Computed values

Formula, Space group, Theory, Cell volume per atom [Å^3/atom], expt.
Y3ZnN, No. 62, r2SCAN, 21.3, -
ZrP2S7, No. 70, r2SCAN+rVV10, 23.9, -
Pd3P2S8, No. 164, r2SCAN+rVV10, 22.8, volume = 22.54 Å³/atom (diffraction)
Ag3AsS4, No. 215, r2SCAN, 22.8, Ag3AsS4 (Pmn21): volume = 22.33 Å³/atom (diffraction)